First-principles data

* ZrPt4Sn (F-43m): HSE06 calculated band gap 0.00 eV
* YAu2Al (Fm-3m): r2SCAN+rVV10 calculated band gap 0.00 eV
* body-centered tetragonal In, -2% uniaxial deformation along [001]: HSE06 calculated band gap 0.00 eV [lab value: unstrained In (I4/mmm): band gap = 0 eV (a metal, no gap)]
* GaY2ScN4 (Cm, no. 8): HSE06 calculated band gap 1.80 eV
* rhombohedral perovskite LaCuO3, +1.2% uniaxial deformation along [11-20]: HSE06 (remark: doubtful: it relaxed to a cell whose proportions differ from the given one's by over 8%) calculated band gap 0.69 eV
* Ti6HfTa2In3 (Cmmm, no. 65): LDA calculated band gap 0.00 eV
* Cu5Sn (R32, no. 155): HSEsol calculated band gap 0.00 eV [lab value: Cu5Sn (phase not stated): band gap = 0 eV (metallic, no gap)]
* La2Ga2O2Se3S (Pmc21, no. 26): HSE12s+SOC calculated band gap 2.70 eV
* BaPtCu (P-6m2, no. 187), at the lattice parameters of BaPtZn: r²SCAN calculated band gap 0.00 eV
* HfNb3S6 (R-3, no. 148): LDA calculated band gap 0.28 eV
* MoTiAl2 (P4/mmm, no. 123): PBEsol calculated band gap 0.00 eV
* SrNi2B2N (I4/mmm, no. 139): TM calculated band gap 0.00 eV